With PBE+U, we obtain for Cs1 F7 Na2 Ni2 (space group I4/mmm) a lattice constant a of 4.106 Å and a c of 20.22 Å.
With PBEsol, we obtain for Co2 Ni2 Ru1 Si10 (space group R3m) a lattice constant a of 3.781 Å, a c of 47.62 Å, a ρ of 5.215 g cm⁻³, an avg. NN distance r$_{NN}$ of 2.300 Å, a shortest bond length from Ni to its first coordination sphere of 2.304 Å and a maximum first-shell bond length around nickel of 2.392 Å.
With LDA, we obtain for lead zirconate titanate 50/50 (space group P4mm) a lattice constant a of 3.967 Å, a c of 8.290 Å, a ρ of 8.268 g cm⁻³ and an avg. NN distance r$_{NN}$ of 2.057 Å.
Calculations on As4 In5 P1 (space group Cm) (-3% (001) biaxial strain) with r2SCAN yield a lattice constant a of 13.80 Å, a lattice parameter b of 4.165 Å, a c of 10.57 Å, a ρ of 5.565 g cm⁻³, an avg. NN distance r$_{NN}$ of 2.578 Å and a shortest bond length from As to its first coordination sphere of 2.600 Å.
With r2SCAN, we obtain for HgZnS2 (space group P3m1) (+2% biaxial strain in the (11-20) plane) a lattice constant a of 4.014 Å, a c of 33.86 Å, a ρ of 5.924 g cm⁻³, an avg. NN distance r$_{NN}$ of 2.427 Å, a shortest bond length from Hg to its first coordination sphere of 2.535 Å and a maximum first-shell bond length around mercury of 2.568 Å.
Calculations on Al7 Ga1 N8 (space group Pmm2) with PBEsol yield a lattice constant a of 3.107 Å, a lattice parameter b of 6.213 Å, a c of 8.779 Å, a ρ of 3.632 g cm⁻³ and an avg. NN distance r$_{NN}$ of 1.896 Å.
Calculations on Nb1 O8 Sc1 Sr4 (space group C2/m) ([010] axis strained uniaxially by +0.5%) with PBE yield a lattice constant a of 13.39 Å, a lattice parameter b of 4.068 Å, a c of 8.113 Å, a ρ of 4.865 g cm⁻³, an avg. NN distance r$_{NN}$ of 2.147 Å and a shortest bond length from Sr to its first coordination sphere of 2.397 Å.
With r2SCAN, we obtain for B2 TaRu (space group Pm-3m) a lattice constant a of 3.159 Å, a ρ of 14.86 g cm⁻³ and an avg. NN distance r$_{NN}$ of 2.735 Å. When it is measured, a = 3.187 Å (diffraction). When TaRu (L1_0, P4/mmm) is measured, the density is 14.83 g/cm³.
With PBEsol, we obtain for Cu9 Ni1 (space group P-6m2) ([11-20] axis strained uniaxially by +2%) a lattice constant a of 2.501 Å, a c of 20.62 Å, a ρ of 9.247 g cm⁻³, an avg. NN distance r$_{NN}$ of 2.496 Å, a shortest bond length from Ni to its first coordination sphere of 2.484 Å and a maximum first-shell bond length around nickel of 2.554 Å.
With r2SCAN, we obtain for C1 Ga4 (space group P-43m) (pressure: 6 GPa) a lattice constant a of 4.197 Å, a ρ of 6.533 g cm⁻³, an avg. NN distance r$_{NN}$ of 2.011 Å, a shortest bond length from Ga to its first coordination sphere of 2.011 Å, a maximum first-shell bond length around gallium of 2.011 Å and a volume change of -6.761 %.
With PBEsol, we obtain for Au1 Bi3 (space group P4/mmm) (pressure: 1 GPa) a lattice constant a of 3.133 Å, a c of 12.07 Å, a ρ of 11.55 g cm⁻³, an avg. NN distance r$_{NN}$ of 2.848 Å, a shortest bond length from Bi to its first coordination sphere of 2.752 Å and a maximum first-shell bond length around bismuth of 3.282 Å.
Calculations on As1 Li1 Rh2 (space group Fm-3m) with PBEsol yield a lattice constant a of 5.857 Å, a ρ of 9.508 g cm⁻³, an avg. NN distance r$_{NN}$ of 2.536 Å, a shortest bond length from As to its first coordination sphere of 2.536 Å and a maximum first-shell bond length around arsenic of 2.536 Å.
With PBE, we obtain for Cd1 Cl8 Li6 (space group Fm-3m) a lattice constant a of 10.46 Å, a ρ of 2.541 g cm⁻³ and an avg. NN distance r$_{NN}$ of 2.616 Å.
Calculations on Mo1 Nb2 W2 (space group I4/mmm) with LDA yield a lattice constant a of 3.169 Å, a c of 15.93 Å, a ρ of 13.48 g cm⁻³, an avg. NN distance r$_{NN}$ of 2.726 Å, a shortest bond length from Mo to its first coordination sphere of 2.740 Å and a maximum first-shell bond length around molybdenum of 2.740 Å.
Calculations on Tl2AgAsI6 (space group Fm-3m) (at 2 GPa) with PBE yield a lattice constant a of 11.36 Å, a ρ of 6.127 g cm⁻³, an avg. NN distance r$_{NN}$ of 3.060 Å and an average Tl-site bond length (12 nearest neighbors) of 4.017 Å.
Calculations on Co2 In1 Ni1 (space group I4/mmm) (+1.2% (001) biaxial strain) with PBE yield a lattice constant a of 3.747 Å, a c of 7.558 Å, a ρ of 9.118 g cm⁻³, an avg. NN distance r$_{NN}$ of 2.650 Å, a shortest bond length from Ni to its first coordination sphere of 2.650 Å and a maximum first-shell bond length around nickel of 2.661 Å.
With r²SCAN+D3(BJ), we obtain for Cu1 O4 Sn2 Zn1 (space group P4mm) a lattice constant a of 3.813 Å, a c of 7.792 Å, a ρ of 6.309 g cm⁻³, an avg. NN distance r$_{NN}$ of 2.034 Å, a shortest bond length from O to its first coordination sphere of 1.936 Å and a maximum first-shell bond length around oxygen of 2.191 Å.
Calculations on Hf1 S4 Sn1 (space group P2/m) (+1.5% (100) biaxial strain) with PBE+D3(BJ) yield a lattice constant a of 5.700 Å, a lattice parameter b of 3.679 Å, a c of 6.453 Å, a ρ of 5.223 g cm⁻³, an avg. NN distance r$_{NN}$ of 2.560 Å and a shortest bond length from S to its first coordination sphere of 2.548 Å.
With PBE, we obtain for Au2 Ga2 Sr1 Zr1 (space group Imm2) (pressure: 0.5 GPa) a lattice constant a of 4.233 Å, a lattice parameter b of 8.292 Å, a c of 7.424 Å, a ρ of 9.076 g cm⁻³, an avg. NN distance r$_{NN}$ of 2.750 Å and an average Au-site bond length (2 nearest neighbors) of 2.628 Å.
With PBEsol, we obtain for Sn2Ge5Si (space group R3m) (-3% biaxial strain in the (0001) plane) a lattice constant a of 3.993 Å, a c of 42.08 Å, a ρ of 5.390 g cm⁻³, an avg. NN distance r$_{NN}$ of 2.484 Å, a shortest bond length from Sn to its first coordination sphere of 2.579 Å and a maximum first-shell bond length around tin of 2.729 Å.
With PBE, we obtain for Cd1 Hg1 Se1 Te1 (space group Pmm2) a lattice constant a of 4.558 Å, a lattice parameter b of 4.564 Å, a c of 6.419 Å, a ρ of 6.462 g cm⁻³ and an avg. NN distance r$_{NN}$ of 2.756 Å.
Calculations on Cs2 I6 Pd1 (space group I4/mmm) with r2SCAN yield a lattice constant a of 9.123 Å, a c of 9.218 Å, a ρ of 4.908 g cm⁻³ and an avg. NN distance r$_{NN}$ of 2.999 Å. As measured, Cs2 I6 Pd1 (I4/mmm) has a = 8.987, c = 9.24 Å (single crystal, single-crystal X-ray diffraction).
Calculations on Sb4 Se1 Te5 (space group Cm) (pressure: 8 GPa) with PBE+D3(BJ) yield a lattice constant a of 14.47 Å, a lattice parameter b of 3.978 Å, a c of 8.928 Å, a ρ of 7.782 g cm⁻³, an avg. NN distance r$_{NN}$ of 2.833 Å and a shortest bond length from Sb to its first coordination sphere of 2.693 Å.
With PBE+D3(BJ), we obtain for Pt1 S4 Sn1 (space group P-3m1) (+2% (0001) biaxial strain) a lattice constant a of 3.687 Å, a c of 10.33 Å, a ρ of 6.039 g cm⁻³, an avg. NN distance r$_{NN}$ of 2.503 Å, a shortest bond length from Pt to its first coordination sphere of 2.419 Å and a maximum first-shell bond length around platinum of 2.419 Å.
With PBEsol, we obtain for Ag2Cu3Al5 (space group C2/m) a lattice constant a of 12.12 Å, a lattice parameter b of 4.128 Å, a c of 7.230 Å, a ρ of 6.008 g cm⁻³, an avg. NN distance r$_{NN}$ of 2.490 Å and a cell angle beta (conventional cell) of 124.2 deg.
With PBE, we obtain for N3 Nb2 Ta1 (space group C2/m) a lattice constant a of 5.451 Å, a lattice parameter b of 9.309 Å, a c of 5.409 Å, a ρ of 10.45 g cm⁻³, an avg. NN distance r$_{NN}$ of 2.184 Å and a cell angle beta (conventional cell) of 108.8 deg.
Calculations on Se3 Te1 Zn4 (space group P-43m) (pressure: 2 GPa) with PBE yield a lattice constant a of 5.784 Å, a ρ of 5.374 g cm⁻³, an avg. NN distance r$_{NN}$ of 2.491 Å, a shortest bond length from Te to its first coordination sphere of 2.592 Å, a maximum first-shell bond length around tellurium of 2.592 Å and a volume change of -3.436 %.
Calculations on MgZn3O4 (space group P-43m) with PBE yield a lattice constant a of 4.620 Å, a ρ of 4.789 g cm⁻³, an avg. NN distance r$_{NN}$ of 1.992 Å, a shortest bond length from Zn to its first coordination sphere of 2.007 Å and a maximum first-shell bond length around zinc of 2.007 Å.
Calculations on B2 YZn (space group Pm-3m) (-1% (111) biaxial strain) with PBEsol yield a lattice constant a of 3.503 Å, a ρ of 5.960 g cm⁻³, an avg. NN distance r$_{NN}$ of 3.023 Å, a shortest bond length from Zn to its first coordination sphere of 3.023 Å, a maximum first-shell bond length around zinc of 3.066 Å and a lattice strain Δd/d$_0$ of the (111) planes of 0.585 %. Experiment gives unstrained YZn (Pm-3m) a = 3.578 Å (diffraction).
With PBEsol, we obtain for AlCu (space group P-6m2) (-1% uniaxial strain along [1-100]) a lattice constant a of 2.743 Å, a c of 4.049 Å, a ρ of 5.650 g cm⁻³, an avg. NN distance r$_{NN}$ of 2.570 Å, a shortest bond length from Al to its first coordination sphere of 2.570 Å and a maximum first-shell bond length around aluminum of 2.778 Å. As measured, unstrained AlCu (η, C2/m) has a density of 5.31 g/cm³.
With PBEsol, we obtain for anti-CdI2-type dititanium monoxide (+1% (0001) biaxial strain) a lattice constant a of 2.983 Å, a c of 4.694 Å, a ρ of 5.130 g cm⁻³, an avg. NN distance r$_{NN}$ of 2.114 Å, a shortest bond length from Ti to its first coordination sphere of 2.114 Å and a maximum first-shell bond length around titanium of 2.114 Å. As measured, unstrained Ti2O (anti-CdI2 type, P-3m1) has a = 2.96 Å (298 K). As measured, unstrained Ti2O (hexagonal, P-3m1) has a density of 5 g/cm³ (X-ray density).
With PBE, we obtain for Co1 Fe2 Ni4 Pd1 (space group C2/m) ([010] axis strained uniaxially by -1.5%) a lattice constant a of 7.196 Å, a lattice parameter b of 7.085 Å, a c of 5.139 Å, a ρ of 9.068 g cm⁻³, an avg. NN distance r$_{NN}$ of 2.525 Å and a shortest bond length from Pd to its first coordination sphere of 2.525 Å.